DFT results

crystal & symmetry & system & functional & cell volume per atom [Å³ per atom] & lab value \\
\hline
TaV$_{5}$W$_{2}$ & I4/mmm & - & LDA & 14 & - \\
Zn$_{2}$HfO$_{4}$ & C2/m & - & r2SCAN & 13 & - \\
HfRh & P2$_{1}$/m & - & PET-OMat-S (machine-learned potential) & 18 & HfRh (Pm-3m): volume = 16.80 Å³/atom (diffraction) \\
fluorite-type LuH$_{2}$ & Fm$\bar{3}$m & - & r2SCAN & 10 & volume = 10.62 Å³/atom (diffraction) \\
CuBiW$_{2}$O$_{8}$ & P1 & - & vdW-DF-C09 & 13 & volume = 13.12 Å³/atom (diffraction) \\
Cu$_{2}$HgGeS$_{2}$Te$_{2}$ & C2 & - & LDA & 23 & - \\
Zr2AgAuZn2 & P-6m2 & at 2.5 GPa & HSE06 & 17 & - \\
InGaS$_{3}$ & P6$_{3}$/mmc & - & PBEsol & 21 & - \\
Sn2SiS3Se3 & P3m1 & - & rVV10 & 24 & - \\
monoclinic LaNbO$_{4}$ & - & uniaxial strain ε = -0.8% along [001] & PBEsol & 14 & unstrained LaNbO4 (C2/c): volume = 13.85 Å³/atom (diffraction) \\
InAl$_{3}$P$_{3}$As & Pmm2 & - & BEEF-vdW & 23 & - \\
Ti$_{3}$Co$_{2}$Ga$_{3}$ & P$\bar{6}$2m & - & LDA & 14 & - \\